First-principles data

formula  space group  case  method  remark  result  measured
hexagonal HgO  P3121  neutral Hg vacancy, 24-atom cell, O-rich growth conditions  LDA  doubtful: it includes the strain energy of another functional's geometry  E_form 2.04 eV  -
GaAl3PAs3  R3m  neutral Al-on-As antisite (next to 3 Al and 1 Ga), 32-site supercell  PBE  doubtful  total magnetization of the cell 0.143 Bohr magnetons; maximum local spin moment 0.014 Bohr magnetons  -
ZnO  F-43m  -  HSE06@PBE  -  calculated E_g^dir 2.439 eV  band gap = 3.27 eV (zinc blende)
CoNiCu2Al6  P3m1  -  PET-OMat-S (machine-learned potential)  -  Hill-averaged shear modulus G_H 77.02 GPa; VRH-averaged elastic modulus E 190.0 GPa; elastic stiffness c11 216.8 GPa; elastic stiffness c12 79.82 GPa; elastic stiffness c13 51.87 GPa; elastic stiffness c33 268.4 GPa  -
HfSSe  P3m1  nanosheet, number of layers: 4  PBE+D3(BJ)  doubtful  E_vac − E_VBM 5.73 eV  -
scheelite-type RbTcO4  -  -  PBEsol  -  volume 18.5 A^3/atom  volume = 18.70 Å³/atom (diffraction)
Cs2PtIBr3  Amm2  Te substituting for I, 1 in 4  PBEsol  -  ΔE_sub 1.85 eV  -
Mg4SnSi3N8  P3m1  -  PBE  -  heat of formation -0.65 eV/atom  -
HfZrTiN3  P3m1  Sn atom occupying a Ti lattice site, 1-in-4 doping, with +3% equibiaxial strain parallel to (0001)  PBEsol  -  lattice parameter along the a axis 3.230 angstrom; cell length c 7.581 angstrom; avg. dopant–NN distance (6 neighbors) 2.233 angstrom; lattice volume change on a per-atom basis 1.609 %  -
ZnSiN2  R3m  B atom occupying a Si lattice site, site fraction 1/7  SCAN  doubtful: it includes the strain energy of another functional's geometry  ΔE_sub 1.53 eV  -
YOI  P4/nmm  nanosheet, number of layers: 3  LDA  -  E_vac − E_VBM 6.37 eV  -
RbC8  P6/mmm  -  LDA  -  volume 12.7 A^3/atom  -